[HSE03] V5Pd (space group Cmmm): computed band gap = 0.00 eV
[HSE06] SrAuSb (space group Amm2, no. 38): computed band gap = 0.00 eV
[HSE06] ScIn2AlN4 (space group R-3m), +3.6% biaxial strain in the (0001) plane, other dimensions held: computed band gap = 2.36 eV
[vdW-DF3-opt2] BaMgO2 (space group P4/nmm, no. 129), pressure: 8 GPa: computed band gap = 2.71 eV
[r2SCAN+D3(BJ)] TaMoRu3Rh3 (space group P-6m2, no. 187): computed band gap = 0.00 eV
[HSE06] Mg3ZnO4 (space group P-6m2, no. 187), pressure: 6 GPa: computed band gap = 4.31 eV
[HSE06] BaAu2BAs (space group I4mm, no. 107), using the BaIr2BAs cell parameters: computed band gap = 0.00 eV
[HSE06] SrHfP2O8 (space group P-3m1, no. 164): computed band gap = 5.95 eV
[M06] LiZnSbO4 (space group I-4, no. 82): computed band gap = 4.62 eV
[DD-r2SCANH] LiAgSc2S4 (space group I-4, no. 82): computed band gap = 3.57 eV
[HSE06] Li2InI3 (space group P-4m2, no. 115), pressure: 4 GPa: computed band gap = 2.57 eV
[HSE06] InAl3BiAs3 (space group Pm, no. 6): computed band gap = 0.81 eV
[r2SCAN+SOC] Ta3Ti2W (space group Cmmm): computed band gap = 0.00 eV
[HSEsol] BaSrCuGa (space group R3m, no. 160): computed band gap = 0.00 eV
[HSE06] α-zinc orthovanadate: computed band gap = 4.51 eV [expt.: band gap 2.96 eV (powder, UV-vis absorption edge with integrating sphere)]
[r²SCAN] PbCd4Se5 (space group Imm2, no. 44): computed band gap = 1.58 eV